tin antimonide (space group Pmma), SL with (m, n) = (1, 1) | DFT-PBEsol | volume per atom 28 Å3/atom; vs measured: SnSb (Fm-3m): volume = 28.79 Å³/atom (diffraction)
TaPdPtNi (space group P4/nmm), SL with (m, n) = (1, 1) | SevenNet-0 (machine-learned potential) | volume per atom 15 Å3/atom
CuAgAl<sub>2</sub>O<sub>4</sub> (space group R-3m), SL with (m, n) = (1, 1) | BLYP (remark: doubtful) | directionally averaged hole effective mass (harmonic mean) 1.378 m₀
TlAgS (space group P4/nmm) | PET-OMat-S (machine-learned potential) | volume per atom 25 Å3/atom
U<sub>2</sub>SbAsSe<sub>2</sub> (space group P-4m2), SL with (m, n) = (1, 1) | DFT-HSE06 | magnetic moment per atom 0.9 μB/atom
Cr<sub>3</sub>N (space group P6<sub>3</sub>22) | DFT-r2SCAN | computed energy gap 0.0 eV
SrPtSnSiGe (space group P4mm), SL with (m, n) = (1, 1) | DFT-HSE06 | volume per atom 22 Å3/atom
PdPtB (space group Pmn2<sub>1</sub>), SL with (m, n) = (1, 1) | DFT-r2SCAN | E<sub>f</sub> -0.3 eV per atom